DFT results

PET-OMAD-S (machine-learned potential) predicts that delafossite CuCoO2 (space group R-3m) has a volume per atom of 9.6 A^3/atom. When CuCoO2 (R-3m) is measured, the volume is 10.05 Å³/atom (diffraction).